{"compound": "Mg16GeC7", "space_group": "Fm-3m", "system": "start: HSE06", "method": "GW (G0W0 from HSE06)", "computed energy gap [eV]": 0.94}
{"compound": "lithium tetrafluoroantimonate", "space_group": "P213, #198", "method": "G0W0 with spin-orbit coupling", "computed energy gap [eV]": 8.54}
{"compound": "MnNdO4", "space_group": "P21/c, #14", "method": "HSE06", "remark": "4f levels left out", "computed energy gap [eV]": 2.98}
{"compound": "ErTa2N4", "space_group": "Pnma", "method": "r2SCAN", "remark": "4f levels left out", "computed energy gap [eV]": 0.00}
{"compound": "Sr2Pt(OH)8", "space_group": "P21/c", "method": "HSE06", "computed energy gap [eV]": 4.69}
{"compound": "PdBa2O4", "space_group": "I4/mmm, #139", "method": "HSE06", "computed energy gap [eV]": 0.00}
{"compound": "Zn18Mg17BaSe18S18", "space_group": "P3m1, #156", "method": "r²SCANh", "computed energy gap [eV]": 3.11}
{"compound": "Sb4As3Se", "space_group": "Pm, #6", "method": "r²SCAN+rVV10", "computed energy gap [eV]": 0.00}
{"compound": "InAlGeS", "space_group": "I212121", "method": "r2SCAN", "computed energy gap [eV]": 1.22}
{"compound": "orthorhombic strontium stannate", "space_group": "Pnma, #62", "method": "r2SCAN", "computed energy gap [eV]": 2.62, "experiment": "band gap 3.93 eV"}
{"compound": "Y11NbF36", "space_group": "P1", "method": "HSE06", "computed energy gap [eV]": 3.34}
{"compound": "Zn2Na2Se3", "space_group": "C2/c, #15", "method": "DD-RSH-CAM with spin-orbit coupling", "computed energy gap [eV]": 3.30}
{"compound": "Sn7Ge16WO48", "space_group": "C2", "method": "HSE06", "computed energy gap [eV]": 1.04}
{"compound": "BaSiN2", "space_group": "Cmce, #64", "method": "DD-r²SCANH with spin-orbit coupling", "computed energy gap [eV]": 4.81, "experiment": "optical gap 4.1 eV (roughly, at an unstated temperature)"}
{"compound": "Cu2ZnSiTe3S", "space_group": "P1", "method": "HSE06", "computed energy gap [eV]": 1.64}
{"compound": "DyNdTe2", "space_group": "R3m, #160", "method": "r²SCAN+rVV10", "remark": "4f levels left out", "computed energy gap [eV]": 0.00}
{"compound": "GaV3N", "space_group": "Cmcm, #63", "method": "r2SCAN", "computed energy gap [eV]": 0.00}
{"compound": "Cd4Te3Se", "space_group": "Pmm2, #25", "method": "r²SCANh", "computed energy gap [eV]": 1.48}
{"compound": "SnTi2O6", "space_group": "P-31m, #162", "method": "DD-RSH-CAM with spin-orbit coupling", "computed energy gap [eV]": 4.37}
{"compound": "SnMg2SiP4", "space_group": "I-4, #82", "method": "HSE06 with spin-orbit coupling", "computed energy gap [eV]": 2.33}
{"compound": "CuZn3InS5", "space_group": "C2221", "method": "HSE06", "computed energy gap [eV]": 2.02}
{"compound": "VMg7Li8Rb8O16", "space_group": "P1, #1", "method": "HSE06", "computed energy gap [eV]": 1.29}
{"compound": "CaMo2O4", "space_group": "I-4m2", "method": "HSE06", "computed energy gap [eV]": 2.18}
{"compound": "Ca3Si2As4", "space_group": "P21/c", "method": "HSE06", "computed energy gap [eV]": 1.45}
{"compound": "SnIn2S", "space_group": "I-42d, #122", "method": "HSE06+D3", "computed energy gap [eV]": 0.42}
{"compound": "Zr3Sr4O10", "space_group": "Fmm2, #42", "method": "HSE06", "computed energy gap [eV]": 4.85}
{"compound": "PtK2Te2", "space_group": "Immm, #71", "method": "HSE06", "computed energy gap [eV]": 1.53}
{"compound": "copper(I) tetracyanoborate", "space_group": "P-43m, #215", "method": "HSE06", "computed energy gap [eV]": 4.84}
{"compound": "CoYSi2", "space_group": "Cmcm, #63", "method": "r2SCAN", "computed energy gap [eV]": 0.00}
{"compound": "ScSeF", "space_group": "Cmcm, #63", "method": "HSE06", "computed energy gap [eV]": 2.38}
{"compound": "FeCuSr2O6", "space_group": "Fm-3m, #225", "method": "HSE06", "computed energy gap [eV]": 0.43}
{"compound": "NaPH2", "space_group": "C2/c", "method": "HSE06", "computed energy gap [eV]": 3.13}